Simulation summary

compound	symmetry	case	functional	remark	highest phonon wavenumber at q = 0 (without LO–TO splitting) [cm^-1]	observed
PbSnO2	No. 99	-	DFT-LDA	without LO-TO splitting	453	-
InGaTe2	No. 160	-	PBE+D3(BJ)	without LO-TO splitting	244	-
LuTaO4	No. 115	-	DFT (PBEsol)	without LO-TO splitting	660	-
B2 LaHg	-	-	DFT (PBEsol)	without LO-TO splitting	81	-
YAg2	No. 139	lattice fixed to that of ScAg2	PET-OMAD-S (machine-learned potential)	without LO-TO splitting	221	-
PbCdSSe	No. 187	-	PET-OMAD-S+D3(BJ) (machine-learned potential)	without LO-TO splitting	239	-
MoSSe	-	two-dimensional structure, in-plane εxx = εyy = -1%	SevenNet-0 (machine-learned potential)	without LO-TO splitting	424	-
Li7Mg	P-6m2	-	DFT (PBEsol)	without LO-TO splitting	326	-
BaSrCd4Sb4	No. 10	-	PET-OMat-S (machine-learned potential)	without LO-TO splitting	128	-
ScInN2	R-3m	+1.2% uniaxial strain along [1-100]	DFT (PBE)	without LO-TO splitting	559	-
CuBiF4	No. 65	-	DFT (PBE)	without LO-TO splitting	384	-
MgH4O2Cl2	No. 12	strained +1.12% in shear between [001] and [010]	DFT (PBE)	without LO-TO splitting	3496	-
PdTe2	-	sheet	MACE-MPA-0 (machine-learned potential)	without LO-TO splitting	210	-
In2GaP3	No. 44	-	PET-OMAD-S (machine-learned potential)	without LO-TO splitting	355	-
WMoS4	No. 187	under biaxial strain of +1% in the (0001) plane	PBE+D3(BJ)	without LO-TO splitting	462	-
MnNiPI	No. 156	-	PET-OMat-S (machine-learned potential)	without LO-TO splitting	285	-
AuBr	No. 138	under biaxial strain of -0.8% in the (001) plane	PBE+D3(BJ)	without LO-TO splitting	240	-
HfC	Fm-3m	on the lattice of TiC	DFT (PBEsol)	without LO-TO splitting	650	-
β-Si3N4	No. 176	under biaxial strain of +0.75% in the (0001) plane	DFT (PBE)	without LO-TO splitting	1014	unstrained Si3N4 (P63/m): highest zone-centre phonon 1047 cm⁻¹ (Raman)
TiScO3	No. 161	-	SevenNet-l3i5 (machine-learned potential)	without LO-TO splitting	540	-
Ca3GeAs	Pm-3m	-	DFT (PBE)	without LO-TO splitting	304	-
HfSiC2	P63mc	+0.5% biaxial strain in the (10-10) plane	r2SCAN meta-GGA	without LO-TO splitting	850	-
B20 CoSi	-	-	DFT (PBE)	without LO-TO splitting	429	highest zone-centre phonon 420 cm⁻¹ (single crystal, infrared reflectivity)
HgZnS2	P3m1	-	optB88-vdW	without LO-TO splitting	335	-
KLaSn2O6	No. 25	-	DFT (PBE)	without LO-TO splitting	699	-
β-InSe	-	under biaxial strain of -3% in the (0001) plane	PBE+D3(BJ)	without LO-TO splitting	235	unstrained InSe (P63/mmc): highest zone-centre phonon 227 cm⁻¹ (micro-Raman at room temperature)
SnSiC2	No. 156	under biaxial strain of -2.25% in the (0001) plane	DFT (PBEsol)	without LO-TO splitting	818	-
Zn2SSe	No. 115	under biaxial strain of +0.5% in the (001) plane	CHGNet 0.3.0+D3(BJ) (machine-learned potential)	without LO-TO splitting	257	-
LiFeN	No. 186	under uniaxial strain of -0.75% in the [0001] direction	MACE-MPA-0 (machine-learned potential)	doubtful: it relaxed to a cell whose proportions differ from the given one's by over 8%; without LO-TO splitting	438	-
PtSe2	-	sheet, -0.5% uniaxial strain in its plane, at right angles to a shortest lattice vector	GFN1-xTB (tight binding)	without LO-TO splitting	219	-
Al4TeSeS2	P3m1	-	PET-OMAD-S+D3(BJ) (machine-learned potential)	without LO-TO splitting	469	-
rock-salt TiC	Fm-3m	-	r2SCAN meta-GGA	without LO-TO splitting	514	-